First-principles data

- KLaGeSe$_4$ (space group #4): DD-RSH-CAM with spin-orbit coupling theoretical DD-RSH-CAM E$_g$(min. direct) − E$_g$(fundamental) 0.09 eV
- YScAl$_2$O$_6$ (space group #11): r2SCAN hole self-trapping energy 0.46 eV, STH level depth 1.73 eV
- NaLaFeH$_6$ (space group #216): PET-MAD corrected by r²SCAN, by classical dynamics (remark: an upper limit) log10 of the H tracer diffusion coefficient (or its upper bound) at 600 K with 2% H vacancies, from MD with a DFT-corrected potential -8.10 cm²/s, log H-ion conductivity (or upper bound) at 600 K with 2% H vacancies -2.81 log₁₀ of S/cm
- zinc zeolitic imidazolate framework with hydrogen in the 2,4,5-positions: PBE-D4 bulk modulus K 5.56 GPa, static relative permittivity 1.94, largest pore cavity diameter d$_{LCD}$ 12.3 Å
- Sn$_2$SF$_2$ (space group #164): r2SCAN ΔH$_f$ -1.47 eV atom⁻¹
- CaAl$_2$O$_4$ (calcium monoaluminate) (space group #11), compare: structure: LDA against the same structure LDA energy relative to the lower-energy structure reported for its trial 15 meV per atom
- Pt$_2$ZrAl (space group #225), (100) slab: r2SCAN surface energy σ 1.67 J/m^2
- YWTc$_2$ (space group #225): r²SCAN+rVV10 density 11.65 g/cm³, decomposition energy ΔE$_d$ (compound minus competing phases) 202 meV per atom, cohesive energy E$_c$ 6.43 eV atom⁻¹, N(E$_F$) 0.88 per eV per atom
- BaIr2B2 (space group I4/mmm): r²SCAN+rVV10 total magnetic moment per atom 0.00 μB per atom
- ScGeSbO6 (space group P-31c): r2SCAN density 5.58 g/cm³, decomposition energy ΔE$_d$ (compound minus competing phases) 21 meV per atom, cohesive energy E$_c$ 5.34 eV atom⁻¹
- ThOS (thorium oxide sulfide) (space group #129): r²SCAN+D4 atomic volume 17.7 Å³/atom [experiment: volume 17.66 Å³/atom (diffraction)]
- ThNiSbN (space group #129), neutral N vacancy defect (Vac$_\text{N}$): r2SCAN change in net magnetic moment per vacancy 0.00 μ_B
- PbCl$_2$ (plumbous chloride) (space group #225): r²SCAN+rVV10 total magnetic moment per atom 0.00 μB per atom
- germanium-doped GaAs with a dopant concentration of 2.3×10¹³ cm⁻³ under an applied strain of +0.6%: effective-mass theory with HSE06 parameters and dopant level (remark: the next with an even envelope) energy separation to the next level 20.1 meV
- breithauptite (NiSb) (space group P63/mmc): r²SCAN+rVV10 ΔH$_f$ -0.27 eV atom⁻¹ [experiment: formation enthalpy -66.2 kJ/mol (γ)]
- MgI$_2$ (magnesium diiodide) (space group #164): r²SCAN+rVV10 theoretical offset of the lowest direct gap above the band gap E$_g$ in a free-standing single layer 0.00 eV, depth of the highest occupied state below the vacuum level in an isolated layer 5.12 eV, vacuum level difference across the freestanding monolayer 2.65 eV, theoretical E$_g$(monolayer) − E$_g$(bulk) 0.30 eV, isolated-layer net areal moment density m/A 0 μB per nm²
- Si: silicon with 1 Au, 2 C and 2 H added, and 2 Si removed, structure 3a953e: r2SCAN energy relative to the initial configuration -0.52 eV
- BaNH (barium imide) (space group #107): r²SCAN+rVV10 atomic volume 17.1 Å³/atom
- Ta$_4$Ni$_2$C (space group #227): r2SCAN theoretical E$_{gap}$ 0.00 eV
- D03 PrMg$_3$: r2SCAN atomic volume 25.6 Å³/atom [experiment: volume 25.48 Å³/atom (diffraction)]
- HfRe (space group #221), (100) slab: PBE surface energy σ 2.72 J/m^2
- GaIn3As3Sb at −1% strain: PBEsol ΔE$_f$ relative to the binaries 36.0 meV per atom
- cubic CsFeO$_2$: r²SCAN+U total magnetic moment per atom 0.00 μB per atom
- Ba$_2$PdBi (space group #225), (311) slab: r2SCAN (remark: perhaps lowered by a distortion) surface energy σ 0.27 J/m^2